DFT results

When the (001) surface of tetragonal Zr<sub>2</sub>N (I4<sub>1</sub>/amd, tetragonal) (11.9 Å slab) is calculated with HSE06, the density of states within about 0.2 eV of the Fermi level is 0.372 states/eV per atom.
When trigonal Cr<sub>5</sub>Ba<sub>5</sub>O<sub>14</sub> (P-3m1, trigonal) is calculated with PBEsol+U+SOC (remark: not the ground state), the largest spin moment on one atom is 2.810 μB and the largest orbital moment on one atom, in size is 0.056 μB. When it is measured, the ordered moment is 2.1 μB (5-layer polytype, for Cr, 5 K, neutron powder diffraction).
We ran r2SCAN on a neutral Ni monovacancy (site 3 of 3) in tetragonal Bi<sub>8</sub>Ni<sub>3</sub>Y<sub>4</sub> (P-4m2, tetragonal) (30-atom supercell) and found that its density of states within about 0.4 eV of the Fermi level is 0.554 states/eV per atom.
We ran HSE06 on the (0001) surface of Rh2In3 (P-3m1) (10.9 Å film) and found that its density of states within about 0.2 eV of the Fermi level is 0.450 states/eV per atom.
When the (100) surface of tetragonal MnFe<sub>2</sub>GeN (I4/mcm, tetragonal) (7.7 Å slab) is calculated with r2SCAN (remark: not the ground state), the density of states within about 0.2 eV of the Fermi level is 0.571 states/eV per atom, the spin polarisation near the Fermi level is -36.30 % and the largest spin moment on one atom is 3.428 μB.
When B replacing Zn in a sheet of zinc molybdenum oxide (ZnMoO<sub>4</sub>) (1 out of 6) is calculated with HSE06 (remark: doubtful), the electron affinity is 4.66 eV.
We ran PBEsol+SOC on cubic SnCoFeTi (F-43m, cubic) and found that its net moment is 0.26 μB/atom.
When O replacing N (next to 3 Al and 1 Sc) in hexagonal AlGaScN<sub>3</sub> (P6<sub>3</sub>mc, hexagonal) (1 out of 18) is calculated with r2SCAN, the substitution energy is -0.87 eV.
When orthorhombic Rh<sub>3</sub>GeBi<sub>2</sub> (Cmc2<sub>1</sub>, orthorhombic) is calculated with MACE-MPA-0 (machine-learned potential), the bulk modulus is 103 GPa.
When the (010) surface of monoclinic Al<sub>5</sub>As<sub>3</sub>Sb<sub>2</sub> (Cm, monoclinic) (4.2 Å slab) is calculated with PBEsol+D3, the ionization energy is 5.32 eV.
We ran r2SCAN on a neutral La-on-Ga antisite (4-fold site) in La2Ni4InGa3 (P-4m2) (30-atom cell) and found that its mean outward shift of the defect site's first shell of neighbours is 0.180 Å and its largest shift of a host atom is 0.223 Å.
We ran optB86b-vdW on InCrBF6 (P1) and found that its theoretical widest gap near the Fermi level is 1.110 eV and its theoretical gap between filled and empty levels is 1.110 eV.
We ran r2SCAN on B replacing Zn in monoclinic ZnBa<sub>2</sub>O<sub>3</sub> (C2/c, monoclinic) (1 out of 4) and found that its theoretical widest gap near the Fermi level is 2.763 eV and its theoretical gap between filled and empty levels is 0.052 eV.
We ran r2SCAN on the (100) surface of orthorhombic AgAu<sub>2</sub>SrGe (Imm2, orthorhombic) (8.8 Å slab) and found that its mean distance to the nearest neighbour is 2.679 Å, its distance between the film's outermost nuclei is 7.391 Å and its shortest distance between two atoms is 2.497 Å.
We ran rVV10 on a neutral H vacancy (site 2 of 2) in LiH3O2 (C2/m) (48-atom cell, from the pure elements) and found that its defect formation energy is 2.89 eV.
We ran rVV10 on a sheet of MnTe2S6 (C2/m) (1 layer) and found that its electron affinity is 5.58 eV.
When neutral antisite Zr on the Al sublattice in tetragonal Al<sub>4</sub>Ta<sub>2</sub>Zr (I4/mmm, tetragonal) (28-atom supercell, elemental reference states) is calculated with MACE-MPA-0 (machine-learned potential), the defect formation energy is 1.27 eV.
When Au substituting for Cu in PtCuZn3 (C2/c) (1 in 6) is calculated with r²SCAN+SOC, the density of states within about 0.4 eV of the Fermi level is 0.276 states/eV per atom.
We ran r²SCAN+rVV10 on LaRuGe3 (I4mm) and found that its density of states within about 0.4 eV of the Fermi level is 0.371 states/eV per atom.
We ran HISS on a sheet of Hf4VS8Se2 (Cm) (1 layer) (remark: doubtful: the reference from which the result counts may be unsound) and found that its electron affinity is 5.58 eV.
When Ba5ZnCd5 (Amm2) is calculated with HSE06 (remark: doubtful: it includes the strain energy of another functional's geometry), the energy of formation is -0.25 eV/atom.
We ran LDA on a neutral Cu-on-Ag antisite in AgCu2 (Fd-3m) (48-atom cell) and found that its density of states within about 0.4 eV of the Fermi level is 0.293 states/eV per atom.
We ran vdW-DF-cx on tetragonal Cu<sub>2</sub>SeTe (I-42d, tetragonal) (remark: doubtful: it includes the strain energy of another functional's geometry) and found that its energy of formation is 0.00 eV/atom.
We ran PBEsol on monoclinic Tl<sub>3</sub>SbAs<sub>2</sub>Te<sub>6</sub> (C2/m, monoclinic) (remark: doubtful: it relaxed to a cell whose proportions differ from the given one's by over 8%) and found that its energy of formation is -0.14 eV/atom.
When the (100) surface of tetragonal Pt<sub>8</sub>Hf (I4/mmm, tetragonal) (16.8 Å slab) is calculated with HSE06 (remark: doubtful: it includes the strain energy of another functional's geometry), the surface energy is 2.23 J/m2.
When trigonal VSiGe (P3<sub>1</sub>12, trigonal) is calculated with RPA@r²SCAN, the energy of formation is -0.26 eV/atom.
We ran PBEsol on the (110) surface of ScHfZnIn (P4mm) (4.5 Å film) and found that its work function is 3.69 eV.
We ran PBEsol on Br replacing Cl in orthorhombic LuH<sub>2</sub>O<sub>2</sub>Cl (Pnma, orthorhombic) (1 out of 8) and found that its substitution energy is 0.51 eV.
When Y replacing Hf in half-Heusler RhHfAs (1 out of 8) is calculated with r2SCAN, the substitution energy is 0.17 eV.
We ran TASK on Mo2S3Te (Pmc21) and found that its mean electron mass is 0.67 m_e.
We ran HSEsol on a free-standing 2D crystal of rhombohedral LaH<sub>2</sub>I (R-3m, rhombohedral) (N = 2 layers) and found that its mean electron mass is 1.05 m_e.
We ran HSE06 on tetragonal Rb<sub>3</sub>KCl<sub>8</sub>F<sub>4</sub> (I4/mmm, tetragonal) and found that its mean electron mass is 0.61 m_e.